Computed values

Crystal; Space group; System; Functional; Calculated Eg^dir [eV]; expt.
Li₂N₂S₃O₃; C2; +2% uniaxial deformation along [100]; r²SCAN0+D4; 2.777; -
zincblende magnesium selenide; F-43m; -; LDA (VWN); 2.406; band gap 4.0 eV (zincblende)
MgZn₃O₄; P3m1; -3.6% equibiaxial strain in (0001); PBE+D3(BJ); 1.194; Mg0.25Zn0.75O (alloy, wurtzite, P63mc): band gap 3.8 eV (film, 300 K, optical absorption)
wurtzite cadmium(II) telluride; P6₃mc; Cmc2₁ starting structure; DFT (r2SCAN); 1.202; CdTe (hexagonal, P63mc): optical gap 1.41 eV (SILAR-grown polycrystalline film, 272 nm thick, grain size about 22 nm)
laffittite (AgHgAsS₃); -; -; DFT (r2SCAN); 1.556; optical gap 1.9 eV (at an unstated temperature)
HfZr₂O₆; P-3m1; -; DFT (r2SCAN); 4.340; -
InGaAl₄P₆; C222; -0.75% uniaxial deformation along [010]; DFT-PBEsol; 1.514; -
FeSi-type ruthenium monosilicide; -; -; DFT-PBEsol; 0.318; band gap 0.31 eV (activated resistivity)
M'-yttrium orthotantalate; -; -; GW (G0W0 from PBE); 6.207; YTaO4 (C2/c): optical gap 5.0 eV (single crystal, absorption edge from Tauc plots of polarized transmittance)
Li₅BiO; F-43m; external pressure of 8 GPa; HSE06@PBE; 1.528; -
HfZr₃O₈; P-4m2; -1.5% equibiaxial strain in (001); HSE06@PBE; 6.268; -
Ca₂ZrTiO₆; I4/m; in the unit cell of Sr₂ZrTiO₆; DFT (r2SCAN); 3.246; -
In₃GaSe₃S; P3m1; +1% equibiaxial strain in (0001); PBE0@PBE; 1.492; -
Ba2TiZrO6; P4/mmm; at 4.5 GPa; DFT-PBE; 2.092; -
Hf4Se3S5; -; sheet; revTPSS; 0.727; -
Pb₂YTaS₆; C2/m; in the unit cell of Pb₂BiTaS₆; PBE0; 2.292; -
W₂S₃Se; Pmm2; -; r²SCAN+rVV10; 1.370; -
Ga₂AlAs₃; Imm2; +3% strain along [010], no Poisson relaxation; B3LYP; 1.717; -
CaSnCl₄; P4/nmm; -; HSE06@PBE; 4.153; -
titanium orthosilicate (TiSiO₄); C2; -; HSE06+D3(BJ)-ATM; 5.713; -
KAgAlF₅; Pmmm; [001], [100] shear strain component = +3.38%; DFT-PBEsol; 3.194; -
zincblende tin monocarbide; -; -; r²SCANh; 1.575; -
Li4InVO6; Cm; +1% biaxial strain in the (001) plane; GW (G0W0 from PBE); 5.197; -
MgCdZnO₃; P3m1; -3% equibiaxial strain in (0001); GW (G0W0 from PBE); 2.433; -